Task: estimate the r2SCAN meta-GGA result for Ba6PtGeP (space group C2).
Answer: volume 50.1 Å³/atom

Task: estimate the r2SCAN+rVV10 result for CuSi₄O₈N₂Cl (space group P2₁/m).
Answer: volume 15.2 Å³/atom

Q: What does r2SCAN meta-GGA give for GdNbO₃ (space group Pca2₁)?
A: The volume is 13.1 Å³/atom.

Task: estimate the GGA-PBEsol result for La₅Pd₄S (space group Immm).
Answer: volume 24.8 Å³/atom

Q: What does r2SCAN+rVV10 give for MgInSbTe (space group R3m)?
A: The volume is 34.3 Å³/atom.

Q: What does r2SCAN meta-GGA give for LiCu₂Si (space group Fm3̄m)?
A: The volume is 11.6 Å³/atom.
Experimentally, it has a volume of 12.04 Å³/atom (diffraction).

Task: estimate the r2SCAN meta-GGA result for MnGeTe₂ (space group R3̄m).
Answer: volume 25.8 Å³/atom

Q: What does r2SCAN+U+rVV10 give for Fe₂Sb₄O(CO₂)₄F₂₄ (space group C2)?
A: The volume is 15.5 Å³/atom.